| Compound | Space group | Case | Functional | Result | measured |
|---|---|---|---|---|---|
| TmH<sub>2</sub> | No. 225 | - | PBEsol | shear modulus 59 GPa; Young's modulus 147 GPa | - |
| Zn<sub>2</sub>MgSb<sub>3</sub> | No. 14 | temperature: 600, bands: hse06, carriers: holes, doping: 19 | AMSET without the carriers' screening of phonons (r2SCAN's bands fitted to HSE06's, with spin-orbit coupling) | mobility of holes at 600 K by AMSET 79 cm²/(V s); mobility of holes at 600 K by AMSET along the second-best axis 70 cm²/(V s); share of polar phonons in the pure crystal's scattering of holes at 600 K 93 %; rate at which polar phonons scatter holes in the pure crystal at 600 K 39.7 per ps; mobility with 10¹⁹ holes per cm³ at 600 K by AMSET 62 cm²/(V s); conductivity with 10¹⁹ holes per cm³ at 600 K by AMSET 100 S/cm | - |
| NbTa<sub>2</sub>B<sub>2</sub> (151) | No. 65 | - | r2SCAN | work function 3.67 eV | - |
| Al<sub>4</sub>ZnON<sub>4</sub> | No. 186 | - | r2SCAN | lattice thermal conductivity along a at 300 K by the Boltzmann equation in r2SCAN 85.08 W/(m K); lattice thermal conductivity along b at 300 K by the Boltzmann equation in r2SCAN 85.08 W/(m K); lattice thermal conductivity along c at 300 K by the Boltzmann equation in r2SCAN 35.74 W/(m K); free path beyond which half of the heat is carried at 300 K by the Boltzmann equation in r2SCAN 96.5 nm; mean lattice thermal conductivity with one isotope of each element at 300 K by the Boltzmann equation in r2SCAN 70.52 W/(m K); share of the heat-carrying phonons' scattering that is by four-phonon collisions at 300 K by the Boltzmann equation in r2SCAN 4.0 % | - |
| Au<sub>2</sub>Pd<sub>7</sub>La<sub>3</sub> | No. 123 | - | r2SCAN+rVV10 | shear modulus 48 GPa; Young's modulus 128 GPa | - |
| TiMnSiO<sub>5</sub> | No. 2 | - | HSE06, on the structure from r2SCAN+U, of the electrons alone, at long wavelengths | refractive index 1.991; birefringence 0.131 | - |
| PdNdSb<sub>2</sub> (103) | No. 129 | - | r2SCAN | surface energy 0.80 J/m2 | - |
| MgCa<sub>4</sub>S<sub>5</sub> | No. 71 | - | r2SCAN | shear modulus 44 GPa; Young's modulus 107 GPa | - |
| CuTi2O5 | C2/c | - | r2SCAN+U | free path beyond which half of the heat is carried at 300 K by the Boltzmann equation in r2SCAN+U 17.3 nm; share of the heat-carrying phonons' scattering that is by four-phonon collisions at 300 K by the Boltzmann equation in r2SCAN+U 7.6 % | - |
| calcite-type InBO3 | R-3c | - | r2SCAN | bulk modulus 174 GPa | bulk modulus 158 GPa (synchrotron powder XRD in a diamond anvil cell at room temperature) |
| CaNbO3 | Pnma | - | HSE06 | net magnetic moment 0.00 μB/atom | - |
| Ga<sub>3</sub>Dy | No. 166 | - | r2SCAN | plasma energy in r2SCAN 3.75 eV; resistivity at 300 K of a square wire 8 nm wide in r2SCAN 44.9 μΩ cm; phonon-limited resistivity at 77 K by Ziman's formula in r2SCAN 5.89 μΩ cm; Drude lifetime of the electrons at 300 K in r2SCAN 10.8 fs; rise of the phonon-limited resistivity with temperature at 300 K in r2SCAN 0.352 % per K; ratio of the highest to the lowest resistivity by direction in r2SCAN 1.70 | - |